Calculations on InGa2P3 in #36 with HSE06@PBE yield a theoretical smallest direct gap of 1.796 eV.

Calculations on CuPt-ordered GaP0.5As0.5 (+0.8% [0001] uniaxial strain) with GGA-PBE yield a theoretical smallest direct gap of 0.658 eV. Measurements on GaP0.5As0.5 (alloy, F-43m) find a smallest direct gap of 2.04 eV (polycrystal, 1e+17 carriers per cm³, 300 K, electroreflectance).

With GLLB-SC, we obtain for W3MoS2Se6 in #156 (-1.6% biaxial strain parallel to (0001)) a theoretical smallest direct gap of 1.064 eV.

Calculations on Sn2CSiO8 in #5 (+2% biaxial strain parallel to (100)) with HSE06@PBE yield a theoretical smallest direct gap of 4.244 eV.

Calculations on ordered Ga0.5Al1.5O3 in #146 with MS2 yield a theoretical smallest direct gap of 5.269 eV. When Ga0.5Al1.5O3 (alloy, R-3c) is measured, the band gap is 7.88 eV (film, XPS energy-loss onset).

Calculations on lead zirconate titanate 50/50 (Pb2ZrTiO6) in #99 with HSEsol yield a theoretical smallest direct gap of 3.954 eV.

With HSE06@PBE, we obtain for thallium indium sulfide-II (+4.5% shear, axes [0001] and [11-20]) a theoretical smallest direct gap of 1.634 eV. Experimentally, unstrained TlInS2 (layered, C2/c) has a smallest direct gap of 2.58 eV (10 K, absorption and reflection spectroscopy).

Calculations on an atomically thin sheet of ordered GaTe0.5Se0.5 (biaxially strained in plane by +1%) with HSE yield a theoretical smallest direct gap of 1.973 eV.

With GFN1-xTB (tight binding), we obtain for ordered WS0.75Se1.25 in #156 (-3% biaxial strain parallel to (0001)) a theoretical smallest direct gap of 1.751 eV.

With optB86b-vdW, we obtain for ordered Sn0.5Ge0.5S2 in #164 a theoretical smallest direct gap of 1.010 eV.

Calculations on ordered Zr0.25Hf0.75O2 in #65 with GGA-PBE yield a theoretical smallest direct gap of 3.813 eV.

Calculations on Sr2SnTiO6 in #225 ([110] axis strained by +2.4%, remaining dimensions unchanged) with rSCAN yield a theoretical smallest direct gap of 3.392 eV.

Calculations on CuAu-ordered Al0.5Ga0.5As in #115 (-1% [100] uniaxial strain) with HSE yield a theoretical smallest direct gap of 2.019 eV.

With GGA-PBEsol, we obtain for LaAgO2 in R-3m (+2% uniaxial strain along [0001], other dimensions held) a theoretical smallest direct gap of 3.102 eV.

Calculations on an atomically thin sheet of zirconium nitride bromide (ZrNBr) with HSE06@PBE yield a theoretical smallest direct gap of 3.094 eV.

With PBEsol0, we obtain for Al3NPAs in P3m1 a theoretical smallest direct gap of 0.420 eV.

With r²SCAN, we obtain for magnesium tin nitride (MgSnN2) in #156 (at 4 GPa) a theoretical smallest direct gap of 0.164 eV. Experimentally, MgSnN2 (alloy, Fm-3m) at ambient pressure has a band gap of 2.3 eV.

Calculations on cubic AlLaO3 (+3% [110] uniaxial strain) with GW (G0W0@PBE) yield a theoretical smallest direct gap of 4.586 eV. As measured, unstrained AlLaO3 (perovskite, R-3c) has a band gap of 5.6 eV.

With rSCAN, we obtain for SnGeSi4N8 in #160 a theoretical smallest direct gap of 2.705 eV.

Calculations on GeSi2 in #119 (-1% [001] uniaxial strain) with GW (G0W0@PBE) yield a theoretical smallest direct gap of 0.946 eV.

Calculations on K5AgS3 in #189 (+1.5% biaxial strain parallel to (0001)) with GGA-PBEsol yield a theoretical smallest direct gap of 1.175 eV.

With PBE0, we obtain for BAl3N4 in Cm a theoretical smallest direct gap of 5.621 eV.

Calculations on Pb4Sb2S5Te2 in #166 with r²SCAN yield a theoretical smallest direct gap of 0.466 eV.

Calculations on ordered In0.625Al0.375N in #12 with HSE06@PBE yield a theoretical smallest direct gap of 2.344 eV.

With GGA-PBEsol, we obtain for ordered ZnS0.75Se0.25 in #156 (+1% biaxial strain parallel to (0001)) a theoretical smallest direct gap of 1.555 eV.

With HSE06@PBE, we obtain for Ga2B4N3P3 in #38 a theoretical smallest direct gap of 1.867 eV.

Calculations on HfTiBr5Cl3 in P1 with PBE+D3(BJ) yield a theoretical smallest direct gap of 1.785 eV.

Calculations on an atomically thin sheet of ordered W0.5Mo0.5O3 (uniaxial strain of +1.2% parallel to the shortest primitive vector) with HSE06@PBE yield a theoretical smallest direct gap of 3.726 eV.

Calculations on Rb3TiF7 in #127 with r²SCAN yield a theoretical smallest direct gap of 3.734 eV.

Calculations on LiBGeO4 in I-4 with GGA-PBE yield a theoretical smallest direct gap of 5.111 eV.

Calculations on h-scandium(III) nitride with HSE yield a theoretical smallest direct gap of 2.291 eV. Experimentally, ScN (rock-salt, Fm-3m) has a smallest direct gap of 2.1 eV.

With HSE06@PBE, we obtain for GaAl2N3 in P3m1 a theoretical smallest direct gap of 4.338 eV. Measurements on GaAl2N3 (alloy, P63mc) find a band gap of 4.87 eV (film, optical transmittance and reflectance).